DFT results

When Ca3N2 (α, anti-bixbyite, Ia-3) is measured, the band gap is 1.55 eV. Calculations on Ca3N2 (R-3c) with HSE06 yield a calculated E$_g$ (direct) of 1.83 eV.

With HSE06, we obtain for CdGa$_3$CN$_5$ (P3m1) a calculated E$_g$ (direct) of 2.35 eV, a ρ$_{calc}$ of 5.48 g/cm³ and an energy relative to competing phases of 147 meV/atom.

When In3As2P (alloy, F-43m) is measured, the band gap is 0.7 eV (0 K, transmission edge and photoluminescence). Calculations on In$_3$As$_2$P (Imm2) with HSE06 yield a calculated E$_g$ (direct) of 0.72 eV.

With HSE06, we obtain for TmNaF$_4$ (P3) (remark: 4f levels left out) a calculated E$_g$ (direct) of 9.97 eV.